First-principles data

formula, symmetry, case, theory, atomic volume [Å^3/atom], experiment
TaNbMo2, P2/m, -, MACE-MPA-0 (machine-learned potential), 16.8, -
TaVN, "P3m1, #156", -, AM05, 11.8, -
KN3, "R-3m, #166", -, SevenNet-l3i5 (machine-learned potential), 21.4, KN3 (I4/mcm): volume = 16.62 Å³/atom (diffraction)
half-Heusler NbRuSb, "F-43m, #216", -, PET-OMAD-S (machine-learned potential), 19.1, -
CaZn2Sb2, P-3m1, at 1.5 GPa, DFT-r2SCAN, 24.8, CaZn2Sb2 (P-3m1) at ambient pressure: volume = 25.50 Å³/atom (diffraction)
RhCuAl, "F-43m, #216", -, DFT-PBEsol, 14.8, -
Pt, -, uniaxial strain ε = -1.6% along [110], PW91, 15.6, unstrained Pt (Fm-3m): volume = 15.08 Å³/atom (diffraction)
WMoN, R3m, -, PET-OMat-S (machine-learned potential), 12.2, -
GaAs, -, -, DFT-PBEsol, 22.7, volume = 22.59 Å³/atom (diffraction)
B1 BaS, -, +1.5% equibiaxial strain in (111), DFT-PBE, 34.7, unstrained BaS (Fm-3m): volume = 32.58 Å³/atom (diffraction)
GaSbBP3, "P3m1, #156", -, DFT-PBE, 20.3, -
K2MgI4, "I4/mmm, #139", -, PET-MAD-S 1.6 (machine-learned potential), 42.1, -
BaMg2Sb2, "P-3m1, #164", -, DFT-PBEsol, 31.6, volume = 31.92 Å³/atom (diffraction)
LiBSiO4, "I-4, #82", under an applied pressure of 5 GPa, DFT-PBEsol, 9.1, LiBSiO4 (I-4) at ambient pressure: volume = 9.29 Å³/atom (diffraction)
Ge, -, under an applied pressure of 4.5 GPa, DFT-PBEsol, 21.5, "Ge (Fd-3m) at ambient pressure: volume = 22.64 Å³/atom (298 K, diffraction)"
Zn4SeS3, "P-43m, #215", -, DFT-PBE, 20.9, -
AlB2-type HfB2, -, -, DFT-PBE, 10.0, volume = 9.90 Å³/atom (diffraction)
defect chalcopyrite HgAl2Te4, -, -, DFT (LDA), 30.5, -
InGa3Sb4, "P-43m, #215", -, DFT-PBEsol, 30.1, -
L12 ScAl3, -, -, MACE-MPA-0 (machine-learned potential), 17.3, -
SrHgO2, "R-3m, #166", -1.5% equibiaxial strain in (0001), DFT (LDA), 18.3, unstrained SrHgO2 (P3221): volume = 20.14 Å³/atom (diffraction)
InAl2P2N, "I-4m2, #119", -, DFT-PBEsol, 17.6, -
Al2AsSb, "P-4m2, #115", -, PBEsol+SOC, 26.0, -
W2GeSi, "P-6m2, #187", -, DFT-PBE, 15.6, -
BeZnS2, "P-4m2, #115", uniaxial strain ε = +1% along [100], DFT-PBEsol, 16.6, -
GaBAs2, "P-4m2, #115", uniaxial strain ε = -2.4% along [110], DFT (LDA), 17.3, -
TiWN, "P3m1, #156", -, PET-MAD-S 1.6 (machine-learned potential), 12.0, -
4H-Au, "P6_3/mmc, #194", -, DFT-PBEsol, 17.0, Au (Fm-3m): volume = 16.96 Å³/atom (diffraction)
TiAl2Ru3, "P4/mmm, #123", -, DFT-PBE, 13.9, -
zinc-blende BeSe, -, under an applied pressure of 10 GPa, GFN1-xTB (tight binding), 15.5, -
TaNbC2, "P4/mmm, #123", -, DFT-PBE, 11.1, -
Y2C, "R-3m, #166", +3% equibiaxial strain in (0001), PET-OMat-S (machine-learned potential), 23.9, unstrained Y2C (R-3m): volume = 22.71 Å³/atom (diffraction)